First-principles data

Crystal & Space group & System & Functional & Remark & Result & expt. \\
\hline
Y4CoCu3 & Pmm2, #25 & cobalt-site nickel (NiCo), sublattice concentration 1/4 & r²SCAN & - & cell parameter a 3.755 Å; lattice parameter b 4.389 Å; lattice constant c 10.20 Å; avg. dopant–NN distance (9 neighbors) 2.852 Å; atomic volume change ΔΩ/Ω0 0.176 % & - \\
La2Cu4AlSn3 & P-4m2, #115 & - & r²SCAN & - & cell parameter a 4.387 Å; lattice constant c 10.73 Å & - \\
hexagonal perovskite Ba5Nb4O15 & - & niobium-site manganese (MnNb) (3-fold site), sublattice concentration 1/4 & r²SCAN & - & cell parameter a 5.758 Å; lattice constant c 11.72 Å; avg. dopant–NN distance (3 neighbors) 1.711 Å; atomic volume change ΔΩ/Ω0 -2.602 % & - \\
HfTiS3Se & Cm, #8 & - & r2SCAN+D3(BJ) & - & cell parameter a 13.32 Å; lattice parameter b 3.557 Å; lattice constant c 12.31 Å & - \\
CsIrS2 & P63/mmc & Sb substituting for S, 1 in 16 & r²SCAN & - & cell parameter a 3.789 Å; lattice constant c 14.76 Å; avg. dopant–NN distance (3 neighbors) 2.560 Å; atomic volume change ΔΩ/Ω0 2.612 % & - \\
HfFePd6 & P63/mmc, #194 & - & r²SCAN & - & cell parameter a 5.576 Å; lattice constant c 9.011 Å & - \\
Ag2GaGeTe4 & I-4, #82 & - & r²SCAN & - & cell parameter a 6.408 Å; lattice constant c 12.41 Å & - \\
Ba2Ga3Si & Fmmm, #69 & - & r²SCAN & doubtful: two programs disagree under PBEsol & cell parameter a 8.672 Å & - \\
BaAg2SiS3Se & Cm, #8 & selenium-site bromine (BrSe), sublattice concentration 1/4 & r²SCAN & - & cell parameter a 8.096 Å; lattice parameter b 9.732 Å; lattice constant c 6.303 Å; average distance from the impurity site to its closest neighbour 2.413 Å; atomic volume change ΔΩ/Ω0 1.337 % & - \\
η-Ti3N2 & - & - & r²SCAN & - & cell parameter a 2.997 Å; lattice constant c 21.50 Å; ρ_calc 5.113 g/cm^3; mean nearest-neighbor separation 2.089 Å; shortest interatomic contact 2.079 Å & - \\
LaNiCuSi2 & - & thin film exposing the (100) face, thickness: approx. 8 Å, indexing: ordered cell & PBEsol & - & cell parameter a 4.084 Å; lattice parameter b 9.647 Å; mean nearest-neighbor separation 2.477 Å; separation of the outermost nuclei along the surface normal 6.147 Å & - \\
V4InC2As & P-6m2 & Cr substituting for V (site 2 of 2), 1 in 16 & r²SCAN & - & cell parameter a 3.050 Å; lattice constant c 12.38 Å; avg. dopant–NN distance (3 neighbors) 1.990 Å; atomic volume change ΔΩ/Ω0 -0.409 % & - \\
CoPtZn2 & Fm-3m, #225 & - & r²SCAN & - & cell parameter a 5.898 Å; ρ_calc 12.45 g/cm^3; mean nearest-neighbor separation 2.554 Å; shortest interatomic contact 2.554 Å & - \\
Ir2Si & Pnma, #62 & iridium-site ruthenium (RuIr) (site 1 of 2), sublattice concentration 1/16 & r²SCAN & - & cell parameter a 5.285 Å; lattice parameter b 3.981 Å; lattice constant c 7.647 Å; avg. dopant–NN distance (13 neighbors) 2.730 Å; atomic volume change ΔΩ/Ω0 -0.280 % & - \\
MgZrNi2Bi2 & Fdd2, #43 & zirconium-site niobium (NbZr), sublattice concentration 1/4 & r²SCAN & - & cell parameter a 8.770 Å; lattice parameter b 8.766 Å; lattice constant c 12.40 Å; avg. dopant–NN distance (4 neighbors) 2.561 Å; atomic volume change ΔΩ/Ω0 -0.833 % & - \\
AuIn & P63/mmc, #194 & - & r²SCAN & - & cell parameter a 4.282 Å; lattice constant c 5.635 Å; ρ_calc 11.57 g/cm^3; mean nearest-neighbor separation 2.832 Å; shortest interatomic contact 2.818 Å & - \\
Ti5Nb3CN7 & Cm, #8 & titanium-site zirconium (ZrTi) (site 3 of 4), sublattice concentration 1/10 & r²SCAN & - & cell parameter a 6.117 Å; lattice parameter b 8.686 Å; lattice constant c 6.158 Å; avg. dopant–NN distance (6 neighbors) 2.222 Å; atomic volume change ΔΩ/Ω0 1.698 % & - \\
Y2Ni2Ga & Immm, #71 & - & r²SCAN & - & cell parameter a 4.181 Å; lattice parameter b 5.321 Å; lattice constant c 8.251 Å & - \\
BaGd2CoO5 & Immm, #71 & - & PBEsol & - & cell parameter a 3.683 Å; lattice parameter b 5.776 Å; lattice constant c 11.50 Å & a = 3.77, b = 5.86, c = 11.62 Å (diffraction, on the paper's own axes) \\
Mg8YAg4 & C2/m, #12 & - & r²SCAN & - & cell parameter a 11.26 Å; lattice parameter b 9.757 Å; lattice constant c 5.625 Å & - \\
Rh2CuSi & P4/mmm & - & r²SCAN & - & cell parameter a 2.876 Å; lattice constant c 6.094 Å & - \\
CoPdP & P4/nmm, #129 & cobalt-site rhodium (RhCo), sublattice concentration 1/8 & r²SCAN & - & cell parameter a 3.616 Å; lattice constant c 5.817 Å; avg. dopant–NN distance (4 neighbors) 2.290 Å; atomic volume change ΔΩ/Ω0 2.080 % & - \\
Cs2Ga2As2O & - & (110) film, about 8 Å thick (on the ordered crystal's own axes) & PBEsol & - & cell parameter a 6.470 Å; lattice parameter b 7.715 Å; mean nearest-neighbor separation 2.371 Å; separation of the outermost nuclei along the surface normal 7.327 Å & - \\
Hf2PdCu & P4/mmm, #123 & - & r²SCAN & - & cell parameter a 3.270 Å; lattice constant c 6.494 Å; ρ_calc 12.60 g/cm^3; mean nearest-neighbor separation 2.811 Å; shortest interatomic contact 2.796 Å & - \\
β-Al2TiO5 & - & aluminum-site arsenic (AsAl), sublattice concentration 1/12 & HSE06 & - & cell parameter a 3.624 Å; lattice parameter b 9.409 Å; lattice constant c 9.705 Å; avg. dopant–NN distance (6 neighbors) 2.108 Å; atomic volume change ΔΩ/Ω0 2.360 % & - \\
CaNb2Ru3 & P4/mmm, #123 & - & r²SCAN & - & cell parameter a 3.185 Å; lattice constant c 10.19 Å & - \\
Sc8C3NS3 & R-3m, #166 & scandium-site indium (InSc) (6-fold site), sublattice concentration 1/16 & r²SCAN & - & cell parameter a 6.817 Å; lattice constant c 17.63 Å; avg. dopant–NN distance (6 neighbors) 2.526 Å; atomic volume change ΔΩ/Ω0 0.923 % & - \\
MgIrP & P21/c, #14 & - & r²SCAN & - & cell parameter a 5.339 Å; lattice parameter b 5.172 Å; lattice constant c 7.510 Å & - \\
ordered Sr0.5Ca0.5Si2 & I-4m2, #119 & - & r²SCAN & - & cell parameter a 4.358 Å; lattice constant c 13.66 Å & - \\
Hf2Pt2InSb & I-42d, #122 & - & r²SCAN & - & cell parameter a 6.342 Å; lattice constant c 12.73 Å; ρ_calc 12.76 g/cm^3; mean nearest-neighbor separation 2.738 Å; shortest interatomic contact 2.730 Å & - \\
LaTaO4 & Cmc21, #36 & tantalum-site cobalt (CoTa), sublattice concentration 1/4 & HSE06 & - & cell parameter a 3.903 Å; lattice parameter b 14.61 Å; lattice constant c 5.562 Å; avg. dopant–NN distance (6 neighbors) 1.876 Å; atomic volume change ΔΩ/Ω0 -3.579 % & - \\
B3 LiCl & - & lithium-site cadmium (CdLi), sublattice concentration 1/27 & r²SCAN & - & cell parameter a 5.512 Å; avg. dopant–NN distance (4 neighbors) 2.753 Å; atomic volume change ΔΩ/Ω0 2.493 % & - \\